Calculated properties

Task: estimate the DFT (r2SCAN) result for Cu2S in Cmcm.
Answer: volume 16 Å³/atom
As measured, Cu2S (P43212) has a volume of 15.02 Å³/atom (diffraction).

Q: What does PBE+D3 give for In7P5As2 in Imm2 (Imm2 order with 29% unlike pairs)?
A: The volume is 27 Å³/atom.

Task: estimate the DFT (PBE) result for Sn2GeSe3 in No. 164.
Answer: volume 26 Å³/atom

Q: What does AM05 give for PtPd2 in No. 164?
A: The volume is 15 Å³/atom.

Task: estimate the GFN1-xTB (tight binding) result for HfTi3O8 in No. 115 (-0.5% biaxial strain in the (100) plane).
Answer: volume 11 Å³/atom

Q: What does DFT (PBEsol) give for In3GaSbAs3 in No. 25 (+1% biaxial strain in the (001) plane)?
A: The volume is 29 Å³/atom.

Task: estimate the DFT (LDA) result for InBr (indium(I) bromide) in No. 63 (+2% uniaxial strain along [100]).
Answer: volume 28 Å³/atom
Experimentally, unstrained InBr (Cmcm) has a volume of 32.67 Å³/atom (diffraction).

Task: estimate the PET-OMat-S (machine-learned potential) result for Mo2GaC MAX phase in No. 194 (+1.5% biaxial strain in the (0001) plane).
Answer: volume 14 Å³/atom

Task: estimate the MACE-MPA-0 (machine-learned potential) result for Heusler MnCo2Si (at 5 GPa).
Answer: volume 11 Å³/atom
Experimentally, MnCo2Si (Fm-3m) at ambient pressure has a volume of 11.09 Å³/atom (diffraction).

Task: estimate the SevenNet-l3i5 (machine-learned potential) result for Lu4AlNbO10 in Cc (-2.4% biaxial strain in the (100) plane).
Answer: volume 14 Å³/atom

Task: estimate the rigid-ion Morse (force field) result for GeSi3O8 in No. 150 (P321 order with 50% unlike pairs).
Answer: volume 18 Å³/atom

Q: What does PET-OMat-S (machine-learned potential) give for CrRu4NbN6 in No. 164?
A: The volume is 10 Å³/atom.

Q: What does DFT (PBE) give for LaPb2TaO6 in No. 148 (R-3 order with 64% unlike pairs)?
A: The volume is 16 Å³/atom.

Task: estimate the DFT (PBEsol) result for Pb2SbNbO6 in No. 38.
Answer: volume 16 Å³/atom

Q: What does DFT (PBE) give for Cd2SeTe in P3m1 (+3% biaxial strain in the (0001) plane)?
A: The volume is 34 Å³/atom.

Task: estimate the MACE-MPA-0 (machine-learned potential) result for B20 PtAl in No. 198.
Answer: volume 15 Å³/atom

Q: What does AM05+U give for Ca2SnTiO6 in No. 123?
A: The volume is 12 Å³/atom.

Q: What does DFT (PBE) give for YLuO3 in No. 156 (+1% biaxial strain in the (11-20) plane)?
A: The volume is 13 Å³/atom.

Q: What does WC give for Ag2PdO2 in No. 71?
A: The volume is 13 Å³/atom.
Experimentally, it has a volume of 13.56 Å³/atom (diffraction).

Task: estimate the SevenNet-0 (machine-learned potential) result for CsSbO2 in No. 15.
Answer: volume 25 Å³/atom

Q: What does DFT (PBE) give for In3GaO6 in No. 146?
A: The volume is 12 Å³/atom.

Q: What does DFT (PBEsol) give for ZrSn3O8 in P2?
A: The volume is 12 Å³/atom.

Task: estimate the DFT (r2SCAN) result for NaBaSnBiO6 in F-43m.
Answer: volume 14 Å³/atom

Task: estimate the DFT (r2SCAN) result for Ga3AlO6 in No. 146 (-0.8% biaxial strain in the (0001) plane).
Answer: volume 9 Å³/atom